Calculated properties

When Sc4CSb2 (No. 139) is calculated with BEEF-vdW, the density of states within about 0.4 eV of the Fermi level is 0.767 states/eV per atom.
When the (100) surface of InAlSe2 (P-1) (9.9 Å film) is calculated with PET-MAD-S 1.6 (machine-learned potential), the surface energy is 0.4 J/m2.
We ran MS0 on Zr2Nb2Fe4As3P (No. 6) (remark: doubtful: it includes the strain energy of another functional's geometry) and found that its energy of mixing from ZrNbFe2P2 and ZrNbFe2As2 in the Pmn21 structure is 4.732 meV/atom.
When As substituting for Si in GdMnSi (P4/nmm) (1 in 8) is calculated with GGA-PBEsol, the lattice constant a is 3.895 Å, the lattice constant c is 7.090 Å, the mean distance from the doped site to its 4 nearest neighbours is 2.455 Å and the change in volume per atom is 0.018 %.
When a Pb dopant on an In site in SrInB2O6 (No. 148) (1 in 4) is calculated with HSE, the density of states within about 0.4 eV of the Fermi level is 0.343 states/eV per atom.
When CsRb3Pb4Br12 (No. 229) is calculated with PET-OMAD-S (machine-learned potential) (remark: doubtful: the cell and its end members may not have kept one structure), the energy of mixing from CsPbBr3 and RbPbBr3 in the Pm-3m structure is -0.028 meV/atom.
In the lab, AlN (F-43m) shows a smallest direct gap of 5.93 eV (film, spectroscopic ellipsometry). We ran GGA-PBEsol on AlN (No. 136) and found that its calculated smallest direct gap is 3.761 eV.
When the (100) surface of Y3Pt2Ni (No. 11) (10.9 Å film) is calculated with HSE, the work function is 3.0 eV.
Experiment gives YMn6Ge6 (P6/mmm) an ordered moment of 1.98 μB (for Mn, 2 K, neutron diffraction). We ran r²SCAN on YMn6Ge6 (No. 191) and found that its density of states within about 0.4 eV of the Fermi level is 0.434 states/eV per atom, its spin polarisation near the Fermi level is -15.62 % and its largest spin moment on one atom is 2.491 μB.
When Pt4Pd5Ge4 (I4/m) is calculated with GGA-PBEsol, the bulk modulus is 186 GPa.
We ran r²SCAN on a Fe dopant on a Hg site in cinnabar-type HgO (1 in 12) (remark: doubtful: it includes the strain energy of another functional's geometry) and found that its substitution energy is -1.4 eV.
When the (110) surface of ordered LaSe0.8S0.2 (No. 139) (9.0 Å film) is calculated with HSE (remark: doubtful), the density of states within about 0.2 eV of the Fermi level is 0.298 states/eV per atom.
We ran r²SCAN-L on LaZn3Al (No. 107) (remark: doubtful: it includes the strain energy of another functional's geometry) and found that its formation energy is -0.4 eV/atom.
When a neutral missing Ag atom in Rb2AgAuH6 (No. 139) (40-atom cell) is calculated with DFT-LDA, the net spin moment of the cell is 1.003 μB and the largest spin moment on one atom is 0.121 μB.
We ran GAM on an As dopant on a Si site in Ti6GaSi (No. 187) (1 in 6) and found that its substitution energy is 1.1 eV.
When the (010) surface of WIrO4 (No. 65) (13.4 Å film) is calculated with DFT-LDA, the work function is 4.9 eV.
We ran HSE on the (110) surface of InAl2As3 (No. 36) (12.3 Å film) and found that its surface energy is 0.6 J/m2.
When Pb2ZnReO6 (No. 87) is calculated with MS-PBEl, the net magnetic moment is 0.1 μB/atom.
When FePt3Ga (No. 15) is calculated with HISS, the net magnetic moment is 0.9 μB/atom.
When the (100) surface of BaIn2Te4 (No. 97) (16.9 Å film) is calculated with GGA-PBEsol, the ionization energy is 5.3 eV.
We ran HSE on the (010) surface of La6PSb5 (No. 12) (6.8 Å film) (remark: doubtful: it includes the strain energy of another functional's geometry) and found that its surface energy is 1.0 J/m2.
We ran HSE on neutral Ta on the Ru site in Ta3Ru (No. 225) (32-atom cell, Ru-rich) (remark: doubtful: it includes the strain energy of another functional's geometry) and found that its formation energy is 0.9 eV.
When the (110) surface of Ti5MoZn4 (No. 123) (6.7 Å film) is calculated with HISS (remark: doubtful: it includes the strain energy of another functional's geometry), the surface energy is 2.2 J/m2.
When SrPdZnGe2 (I-4m2) is calculated with MACE-MPA-0 (machine-learned potential), the lowest optical phonon at the zone centre (negative if imaginary) is 19.81 cm⁻¹.